Computed values

## LiAgTa2O6 (R32)
r²SCAN results
computed band gap: 2.02 eV

## Ga₄P₃N (P-43m)
r²SCAN results
computed band gap: 0.17 eV

## (100) ordered Hf₀.₅Ti₀.₅O₂ surface (I-4m2), 3.9 Å thin film
optB88-vdW results
computed band gap: 3.69 eV
expt.: Hf0.5Ti0.5O2 (orthorhombic, Pbcn): optical gap = 3.42 eV (nanostructure, nanocrystalline sputtered film, allowed indirect transition, optical transmission)

## BiLaO₂I₂ (P4mm), 2D slab, 1 monolayer
PBE+D4 results
computed band gap: 1.69 eV

## (111) L12 Rh₃Hf surface, 9.1 Å thin film
r²SCAN results
computed band gap: 0.00 eV
expt.: bulk Rh3Hf (Cu3Au type, Pm-3m): band gap = 0 eV (a metal, no gap)

## AgAu, (101) film, about 10 Å thick ({111} on the underlying cubic axes)
GGA-PBE results
computed band gap: 0.00 eV

## (010) MoSi₂C₃ surface (Imm2), 14.4 Å thin film
r²SCAN results
computed band gap: 0.00 eV

## ZnWO4 (P2/c), (001) surface, 9.8 Å film
GGA-PBE results
computed band gap: 2.94 eV

## (001) scheelite lanthanum orthoniobate surface, 5.9 Å thin film
PBE0@PBE results
computed band gap: 7.07 eV
expt.: LaNbO4 (C2/c): optical gap = 4.35 eV (from a fit that allows for excitons, at an unstated temperature, by diffuse reflectance, on a powder)

## TiHfPbSrO₆ (Pmmm)
r2SCAN+rVV10 results
computed band gap: 2.66 eV

## SnAlN₂Br (I-4m2)
r²SCAN results
computed band gap: 0.87 eV

## HfSSe (P-3m1)
PBE+D3(BJ) results
computed band gap: 0.15 eV

## vacancy-ordered double perovskite cesium hexachlorostannate(IV)
B3LYP results
computed band gap: 4.19 eV
expt.: optical gap = 4.89 eV (powder, diffuse reflectance)

## α-quartz silicon dioxide (P3₂21)
GW (G₀W₀@PBE) results
computed band gap: 8.83 eV
expt.: band gap = 9.0 eV (quartz, approximate)

## WMoSeTe3 (Pm), sheet, 3 layers
PBE0@PBE results
computed band gap: 1.80 eV

## (001) BiRbO₂ surface (C2/c), 10.1 Å thin film
HSE06 results
computed band gap: 3.21 eV